Benchmark for Li2PbF6 (P-31m)

Lattice constant c: calculated: DFT (PBEsol) 4.671 Å; r2SCAN meta-GGA 4.667 Å | expt.: 4.66 Å (Li2ZrF6 type)
Lattice constant a: calculated: DFT (PBEsol) 5.031 Å; r2SCAN meta-GGA 5 Å | expt.: 5.01 Å (Li2ZrF6 type); 5.011 Å (293 K, powder X-ray diffraction)